Simulation summary

When the (001) face of yttrium gold silicide (YAuSi) [Pnma, No. 62] (3.9 Å film) is calculated with r2SCAN (remark: doubtful), the density of states within about 0.2 eV of the Fermi level is 0.514 states/eV per atom. When InSbS4 [P2/m, No. 10] is calculated with GLLB-SC, the calculated smallest direct gap is 1.419 eV. When a neutral H interstitial in CsClF6 [R-3] (24-atom cell, from the pure elements) is calculated with SevenNet-l3i5+D3(BJ) (machine-learned potential), the formation energy is -2.98 eV. When UIrSi3 [I4mm] is calculated with MS0, the magnetic moment is 0.49 μB per atom. When UIrSi3 (I4mm) is measured, the saturation moment per atom is 0.132 μB (single crystal, in a saturating field, along c, 2 K, magnetisation). We ran r2SCAN+SOC on a neutral lanthanum vacancy defect in La-Pd compound LaPd7 [Fm-3m, No. 225] (32-atom cell, Pd-rich) (remark: doubtful: it includes the strain energy of another functional's geometry) and found that its formation energy is 1.35 eV. When 2H-SiC [P63mc] is calculated with DD-RSH-CAM, the calculated widest gap near the Fermi level is 3.441 eV and the calculated gap between filled and empty levels is 3.441 eV. In the lab, it shows a band gap of 3.2 eV (2H). When neutral interstitial zirconium in HfZrCS [P63mc, No. 186] (32-atom cell) is calculated with HSEsol, the density of states within about 0.4 eV of the Fermi level is 0.245 states/eV per atom. We ran r2SCAN on the Sc-Ni-In compound Sc4NiIn3 [P4/mmm, No. 123] and found that its lattice constant a is 3.206 Å and its lattice constant c is 16.08 Å. We ran PBEsol on a (100)-oriented film of Ta-Cr compound Ta4Cr (about 7 Å thick ({210} on the underlying cubic axes), with V for the outermost Ta) (remark: doubtful) and found that its magnetic moment is 0.21 μB per atom. When SiTe [Cmc21, No. 36] is calculated with MS2 (remark: doubtful: it includes the strain energy of another functional's geometry), the formation energy is 0.03 eV per atom. We ran PET-MAD-S 1.6 (machine-learned potential) on the (11-20) surface of Bi2SbTe [R-3m] (11.5 Å film) and found that its surface energy is 0.34 J/m². We ran HISS on the Ba-Ca-Mg compound Ba2CaMg3 [P4/mmm, No. 123] and found that its density of states within about 0.4 eV of the Fermi level is 0.763 states/eV per atom. When the Ag-Ni-Pd-Sn compound AgNi2Pd2Sn [Imm2, No. 44] is calculated with r2SCAN, the density of states within about 0.4 eV of the Fermi level is 0.877 states/eV per atom. When the (100) Ag2GeSSe2 surface [Cmc21, No. 36] (12.1 Å film) is calculated with LDA, the ionization energy is 5.61 eV. We ran HSE06 on the (11-20) surface of Mn2Co2SiGe [P-6m2] (4.0 Å film) (remark: doubtful: the k-mesh, or the interpolation on it, may be too coarse) and found that its work function is 4.48 eV. When a sheet of CuSO4 is calculated with PBEsol, the largest spin moment on one atom is 0.596 μB.